{"compound": "ordered W0.5Mo0.5Se2", "space_group": "No. 187", "system": "at a (0001) biaxial strain of +0.75%", "experiment": "W0.5Mo0.5Se2 (monolayer, P63/mmc): optical gap = 1.65 eV (monolayer, 12 K, photoluminescence)", "method": "r2SCAN+rVV10", "calculated largest E_g near the Fermi energy [eV]": 0.856, "calculated E_LUMO − E_HOMO [eV]": 0.856}
{"compound": "θ-aluminum oxide", "space_group": "No. 12", "system": "(100) facet, 11.6-Å-thick slab", "method": "PBE", "VBM depth below vacuum [eV]": 6.9}